Formula	Symmetry	System	Theory	Remark	Result	lab value
hexagonal cadmium telluride	-	-	DFT (PBEsol)	-	directionally averaged lattice thermal conductivity κL at 300 K 5.091 W/(m K); lattice thermal conductivity κ⊥ (normal to c) at 300 K 4.915 W/(m K); c-axis phonon thermal conductivity κph at T = 300 K 5.444 W/(m K); mean phonon thermal conductivity κph at 300 K, excluding phonon-isotope scattering 5.167 W/(m K)	CdTe (F-43m): thermal conductivity 6 W/(m K) (300 K), thermal conductivity 6.28 W/(m K) (lattice part); CdTe (zincblende, F-43m): thermal conductivity 0.06 W/(cm K), or 6 W/(m K)
K2GaAlO4	P2/m	-	DFT-LDA	-	volume 11.2 A^3/atom	-
NbWRu6Si4	I4/mmm	-	mBEEF	-	DOS within ~0.4 eV of EF 0.442 states/eV per atom	-
LuN₂Ti	R3̄m, no. 166	-	PET-MAD-S 1.6 (machine-learned potential)	-	K0 213 GPa	-
2H-SiC	P63mc	+0.8% biaxial strain in the (11-20) plane	r2SCAN meta-GGA	without LO-TO splitting	top zone-centre optical mode 830 cm-1	unstrained SiC (3-layer polytype, F-43m): highest zone-centre phonon 795 cm⁻¹ (Raman)
BNbO₄	F4̄3m, no. 216	-	HSE06 hybrid DFT	-	enthalpy of formation -2.65 eV/atom	-
AsGa₃N₄	R3m, no. 160	-	HSE06 hybrid DFT	doubtful	calculated band gap 0.29 eV	-
Ge₂S₃Se	Pm, no. 6	-	rVV10	-	K0 39 GPa	-
Ag₄Au₂NaRbS₄	C2/m, no. 12	-	HSE12	doubtful: the cell and its end members may not have kept one structure	ΔE_mix vs. C2/m RbAg₂AuS₂ and C2/m NaAg₂AuS₂ 7.760 meV atom⁻¹	-
HfMo₃Nb₂	Cmmm, no. 65	on the lattice of TaNb2Mo3	HSE06 hybrid DFT	-	DOS within ~0.2 eV of EF 0.699 states/eV per atom	-
NiPtTa₁₀	C2/m, no. 12	-	MACE-MPA-0 (machine-learned potential)	-	Debye temperature from elastic wave velocities 245.8 K	-
Br₃IO₄Y₄	Cm, no. 8	-	r2SCAN+D3(BJ)	-	enthalpy of formation -3.29 eV/atom	-
AlGaIn₂P₃Sb	Cm, no. 8	-	MACE-MPA-0 (machine-learned potential)	-	enthalpy of formation -0.27 eV/atom	-
InNbTiZn	P4mm, no. 99	on the lattice of HfTiZnIn	HSE06 hybrid DFT	-	calculated band gap 0.00 eV	-
MoTa₂W₃	P3̄m1, no. 164	-	r2SCAN+SOC	-	enthalpy of formation -0.12 eV/atom	-
indium(III) nitride	-	-0.8% uniaxial strain along [11-20]	AM05	doubtful: the result may have an error that comes from the set-up or the analysis	minimum optical phonon frequency ω_min at the Γ point (imaginary modes negative) 82.09 cm-1	-